Task: estimate the DFT (r2SCAN) result for LaRh3B2 (space group P6/mmm).
Answer: calculated VBM–CBM gap 0.00 eV
In experiments on it, the band gap is 0 eV (a metal, no gap).

Task: estimate the DFT (r2SCAN) result for Ta2C (space group Pnnm).
Answer: magnetic moment per atom 0.00 μB/atom

Task: estimate the r²SCAN+rVV10 result for orthorhombic Cu<sub>2</sub>SiTe<sub>3</sub> (space group Pnma).
Answer: magnetic moment per atom 0.00 μB/atom

Task: estimate the Boltzmann equation in PET-MAD, on a structure that the potential relaxed and DFT didn't result for orthorhombic Ba<sub>3</sub>ScAs<sub>3</sub> (space group Cmce) (temperature: 300).
Answer: proportion of lattice thermal conductivity due to interband phonon tunnelling at room temperature (Boltzmann transport, machine-learned interatomic potential) 21.39 %, relative contribution of four-phonon processes to the scattering of heat-carrying modes at room temperature, from the Boltzmann transport equation with a machine-learned potential 7.2 %, phonon MFP at 50% of cumulative κ<sub>L</sub> at room temperature from the Boltzmann transport equation with an MLIP 20.9 nm, MLIP lattice thermal conductivity in the a direction at room temperature from the phonon BTE 0.84 W/mK, κ<sub>lat</sub> along the b axis at room temperature from the phonon Boltzmann equation with a machine-learned potential 0.83 W/mK and κ<sub>ph</sub> ∥ c (300 K, BTE, ML potential) 1.00 W/mK

Task: estimate the HSE06+D3 result for rhombohedral (SOF<sub>3</sub>)(BF<sub>4</sub>) (space group R3m).
Answer: magnetic moment per atom 0.00 μB/atom

Q: What does PBEsol, with HSE06's band energies give for cubic Hf3N4 (space group I-43d)?
A: The acoustic-mode share of the resistance to electron transport, to the nearest 5 percent is 10 %, the electron transport lifetime τ<sub>tr</sub> is 96 fs, the μ<sub>n</sub> from full matrix elements, maximum over axes is 400 cm²/(V s), the thermopower magnitude at an electron density of 10¹⁸ cm⁻³ from the same model is 380 uV/K, the DOS effective mass m*<sub>d</sub> of electrons with HSE06 band energies is 0.65 m_0 and the product of the electron mobility and the 3/2 power of the relative DOS effective mass is 210 cm²/(V s).

Task: estimate the DFT (r2SCAN) result for rhombohedral Cu<sub>11</sub>Zn<sub>4</sub>GeSe<sub>16</sub> (space group R3m).
Answer: ρ<sub>calc</sub> 5.67 g/cc, energy relative to the most stable decomposition products 26 meV per atom, cohesive energy E<sub>c</sub> 3.27 eV per atom and density of states at the Fermi level 0.59 per eV per atom

Q: What does r²SCAN+rVV10 give for GaAl3As4 (space group P-43m)?
A: The magnetic moment per atom is 0.00 μB/atom.